{"formula": "AgCuI4Mg", "sg": "Ama2, orthorhombic", "xc": "PBEsol", "V/N [Å^3/atom]": 34}
{"formula": "CsInSe3", "sg": "Cc, monoclinic", "xc": "PBEsol", "V/N [Å^3/atom]": 35}
{"formula": "MoCo6Ti5", "sg": "Cmmm", "xc": "PET-OMat-S (machine-learned potential)", "V/N [Å^3/atom]": 13}
{"formula": "ordered SnS0.25Se0.25Te0.5", "sg": "Cmmm, orthorhombic", "xc": "PBEsol", "V/N [Å^3/atom]": 28}
{"formula": "ordered LiSn0.5Ge0.5Te2", "sg": "Cm, monoclinic", "xc": "SevenNet-0 (machine-learned potential)", "V/N [Å^3/atom]": 30}
{"formula": "Hf2Cr", "sg": "C2/m", "xc": "PET-OMat-S (machine-learned potential)", "V/N [Å^3/atom]": 18}
{"formula": "CoNi", "sg": "Pmma, orthorhombic", "case": "under 10 GPa pressure", "xc": "r2SCAN", "V/N [Å^3/atom]": 10}
{"formula": "CaCoSb2", "sg": "P4/nmm", "xc": "r2SCAN", "remark": "doubtful", "V/N [Å^3/atom]": 23}
{"formula": "Na3VTe4", "sg": "R3m", "xc": "MACE-MPA-0+D3(BJ) (machine-learned potential)", "V/N [Å^3/atom]": 29}
{"formula": "AuHf4Pt3", "sg": "Pm, monoclinic", "xc": "r2SCAN", "V/N [Å^3/atom]": 19}
{"formula": "Al2As3In", "sg": "Cm, monoclinic", "case": "ordered Imm2 structure", "xc": "HSE06", "V/N [Å^3/atom]": 25}
{"formula": "Ca3Ga3Ge2Pd", "sg": "P-62m, hexagonal", "case": "(0001)-plane biaxial strain: +3%", "xc": "r2SCAN", "V/N [Å^3/atom]": 21}
{"formula": "RhCd3Cu4", "sg": "I4/mmm", "xc": "MACE-MPA-0 (machine-learned potential)", "V/N [Å^3/atom]": 15}
{"formula": "CuHg2GaSe3S", "sg": "Cc", "xc": "PBEsol", "V/N [Å^3/atom]": 24}
{"formula": "Hg2PoTe", "sg": "P4/mmm", "case": "+3% uniaxial strain along [110]", "xc": "r2SCAN+SOC", "V/N [Å^3/atom]": 30}
{"formula": "AsB3In3P2Sb3", "sg": "P1, triclinic", "xc": "PBEsol", "V/N [Å^3/atom]": 22}
{"formula": "cubic CaF2", "case": "(110)-plane biaxial strain: -3%", "xc": "r2SCAN", "V/N [Å^3/atom]": 13, "expt.": "unstrained CaF2 (Fm-3m): volume = 13.59 Å³/atom (diffraction)"}
{"formula": "Ir6NbW", "sg": "P-6m2, hexagonal", "xc": "PBEsol", "V/N [Å^3/atom]": 14}
{"formula": "CrPt6P", "sg": "P4/mmm", "xc": "MACE-MPA-0 (machine-learned potential)", "V/N [Å^3/atom]": 15}
{"formula": "Ru2CoNiAl4", "sg": "P4/mmm", "case": "P4/mmm order with 33% unlike pairs", "xc": "SevenNet-0 (machine-learned potential)", "V/N [Å^3/atom]": 13}
{"formula": "ordered Ti1.5Zr0.5BiP", "sg": "P-6m2, hexagonal", "case": "ordering with P3m1 symmetry, 23% of pairs unlike", "xc": "PBEsol", "V/N [Å^3/atom]": 19}
{"formula": "Ag4SrZn", "sg": "P-6m2, hexagonal", "case": "(0001)-plane biaxial strain: +2%", "xc": "PBEsol", "V/N [Å^3/atom]": 21}
{"formula": "CoGaMn", "sg": "I4mm, tetragonal", "xc": "rMS-RPBEl", "V/N [Å^3/atom]": 13}
{"formula": "ordered Ba0.5Sr0.5Se0.75Te0.25", "sg": "Pmmm, orthorhombic", "case": "(001)-plane biaxial strain: +2%", "xc": "SevenNet-0 (machine-learned potential)", "V/N [Å^3/atom]": 37}